In experiments on Ba2WO5 (Pnma), the band gap is 3.9 eV (powder, UV-vis diffuse reflectance). When Ba2WO5 in Pnma is calculated with SCAN+rVV10, the calculated minimum direct band gap is 3.334 eV.
When Pd2 Te1 in P63/mmc, no. 194 is calculated with DFT-r2SCAN, the second-order elastic constant C33 is 145.7 GPa, the second-order elastic constant C44 is 49.30 GPa, the Poisson's ratio ν_H in the Hill approximation is 0.392, the v_L (polycrystal) is 4.011 km s⁻¹, the shear sound speed (polycrystalline) is 1.688 km s⁻¹ and the Debye temperature from elastic wave velocities is 211.0 K.
When Mo1 S2 Te2 Ti1 in P3m1, no. 156 is calculated with r2SCAN+D3(BJ), the atomic volume is 22.3 Å³/atom.
When Ag1 C6 F5 in Cmcm, no. 63 (strained +3.38% in shear between [001] and [100]) is calculated with PBE0, the calculated band-gap energy is 4.88 eV.
We ran optB88-vdW on scheelite SrWO4 in I41/a, no. 88 (uniaxially strained by +3% along [110]) and found that its calculated band-gap energy is 4.15 eV.
We ran DFT-PBEsol on Fe3 Mn1 Ni12 in P4/mmm, no. 123 (cell parameters taken from MnPd3Ni12) and found that its calculated band-gap energy is 0.00 eV.
When Al1 Nb4 Sn1 in I422, no. 97 is calculated with DFT-PBEsol, the density of states within about 0.2 eV of the Fermi energy is 0.892 states/eV per atom, the VRH shear modulus G is 64.13 GPa, the aggregate Young's modulus Y (VRH) is 170.1 GPa, the second-order elastic constant C11 is 240.1 GPa, the second-order elastic constant C12 is 138.1 GPa and the second-order elastic constant C13 is 115.5 GPa.
When Mg4Li3Ge in R-3m is calculated with DFT-PBEsol, the atomic volume is 18.8 Å³/atom.
We ran SevenNet-0 (machine-learned potential) on Co1 Fe3 Ir4 Sr8 in R3m, no. 160 and found that its E_form is -0.08 eV/atom.
We ran LAK on Cs3AuGe4 in Pmmn (-1.5% uniaxial strain along [010]) and found that its elastic strain energy is 0.557 meV/atom and its uniaxial stress σ (positive in tension) is -0.294 GPa.
We ran r2SCAN+rVV10 on In2 Mg2 Pd1 Pt1 Zr2 in P-4m2, no. 115 and found that its calculated band-gap energy is 0.00 eV.
When MnPtNi2 in P4/mmm is calculated with DFT (LDA), the total magnetic moment per atom is 1.02 μB per atom.